DFT results

Q: What does HSE give for zinc germanate (Zn2GeO4) (space group R-3) (-1% uniaxial deformation along [0001])?
A: The calculated smallest direct gap is 4.051 eV, the energy relative to the unstrained cell is 0.750 meV/atom and the uniaxial stress, positive in tension is -1.770 GPa.
Experiment gives unstrained Zn2GeO4 (R-3) a band gap of 4.4 eV (powder, diffuse reflectance).

Q: What does GGA-PBEsol give for PbBi2ZrO6 (space group R3) (on the lattice of CaBi2ZrO6)?
A: The calculated smallest direct gap is 2.194 eV.

Q: What does HSE give for ordered AgCNTe0.75S0.25 (space group Pm) (+4.5% (001) biaxial strain)?
A: The calculated smallest direct gap is 2.662 eV and the median energy of the optical transitions is 6.394 eV.

Task: estimate the TPSSh result for BaPbTe2 (space group P4/mmm).
Answer: calculated smallest direct gap 1.765 eV

Task: estimate the HSE result for BaLuCuS2Se (space group Cmcm).
Answer: calculated smallest direct gap 2.164 eV

Q: What does r2SCAN-L give for Ag4TiGeSe2Te4 (space group Cm) (in the unit cell of Ag4SiGeSe2Te4)?
A: The calculated smallest direct gap is 0.456 eV.

Task: estimate the rSCAN result for CsNa2SbSe4 (space group I-42m) (+1.6% uniaxial strain along [100], other dimensions held).
Answer: calculated smallest direct gap 2.047 eV

Q: What does optB88-vdW give for ordered Hf0.75Zr0.25S2 (space group R-3m) (+1.2% uniaxial deformation along [1-100])?
A: The calculated smallest direct gap is 0.974 eV.

Q: What does vdW-DF-cx give for WMoSeTe3 (space group P3m1)?
A: The calculated smallest direct gap is 0.426 eV.

Task: estimate the r²SCAN result for ScBiSe3 (space group P21/m).
Answer: calculated smallest direct gap 1.398 eV

Task: estimate the DSH result for CaSbO3 (space group C2/m).
Answer: calculated smallest direct gap 3.479 eV

Q: What does GW (G₀W₀@HSE06) give for MgHgS2 (space group P3m1)?
A: The calculated smallest direct gap is 2.166 eV.

Q: What does DD-r2SCANH give for SrGeP2O8 (space group C2/m) (-2.4% (001) biaxial strain)?
A: The calculated smallest direct gap is 8.953 eV and the median energy of the optical transitions is 17.08 eV.

Q: What does revTPSS give for Sn3P4 (space group P-43m)?
A: The calculated smallest direct gap is 0.953 eV.

Q: What does DD-RSH-CAM give for C3H6NSb (space group C2/c) (at 1 GPa)?
A: The calculated smallest direct gap is 5.511 eV.

Q: What does r2SCAN+rVV10 give for α-PbO (space group P4/nmm) (+1% uniaxial strain along [100])?
A: The calculated smallest direct gap is 2.667 eV.
Measurements on unstrained PbO (P4/nmm) find a smallest direct gap of 2.84 eV (300 K, optical absorption).

Q: What does DD-r2SCANH give for Sr2MoO5 (space group I4mm) (in the unit cell of Ba2MoO5)?
A: The calculated smallest direct gap is 6.449 eV.

Q: What does RS-DDH give for CH3SiNO (space group Pnma) (-2% (001) biaxial strain)?
A: The calculated smallest direct gap is 9.274 eV.

Q: What does HSE give for CsK2TlCl4 (space group P2/m) (+1% (010) biaxial strain)?
A: The calculated smallest direct gap is 5.021 eV and the median energy of the optical transitions is 10.00 eV.

Q: What does DD-r2SCANH give for Föppl-structure lithium peroxide (+0.75% uniaxial deformation along [1-100])?
A: The calculated smallest direct gap is 6.625 eV and the median energy of the optical transitions is 15.16 eV.
Measurements on unstrained LiO (P63/mmc) find an optical gap of 3.0 eV (powder, 295 K, UV/Vis diffuse reflectance).

Q: What does HSE06+D3 give for VNO2F6 (space group Cmmm) (at 2 GPa)?
A: The calculated smallest direct gap is 5.103 eV.

Task: estimate the LDA result for C2F6Hg2O6S2 (space group P-1) (at 1.5 GPa).
Answer: calculated smallest direct gap 3.414 eV

Q: What does HSE06+D3(BJ) give for C8H8As2Se2 (space group C2/c) (at 3 GPa)?
A: The calculated smallest direct gap is 0.981 eV.

Task: estimate the M06-SX result for C6H5NO2 (space group P-1).
Answer: calculated smallest direct gap 4.934 eV

Task: estimate the HLE17 result for Sn3SiS4Se4 (space group P2/m) (+0.75% biaxial strain in the (100) plane).
Answer: calculated smallest direct gap 1.304 eV

Q: What does LDA give for BaSrLi2S2F2 (space group P4mm)?
A: The calculated smallest direct gap is 3.396 eV.

Task: estimate the GGA-PBEsol result for ordered Ga0.625Al0.375P0.625As0.375 (space group Pm).
Answer: calculated smallest direct gap 0.430 eV

Task: estimate the rev-vdW-DF2 result for C2H4O2SSe (space group Pc) (at 6 GPa).
Answer: calculated smallest direct gap 2.894 eV

Q: What does HSE give for LaIn2BiTe4 (space group P2/m) (remark: doubtful: the gap is so narrow that the bands may be crossed or inverted)?
A: The calculated smallest direct gap is 0.848 eV.

Task: estimate the mBJ result for CaGeSe2 (space group Fd-3m).
Answer: calculated smallest direct gap 2.308 eV

Task: estimate the MS0 result for Cs4CdSc2Cl12 (space group R-3m).
Answer: calculated smallest direct gap 4.239 eV

Q: What does evGW0@r2SCAN give for ScZn3AlO6 (space group R3m) (at 4.5 GPa)?
A: The calculated smallest direct gap is 4.586 eV.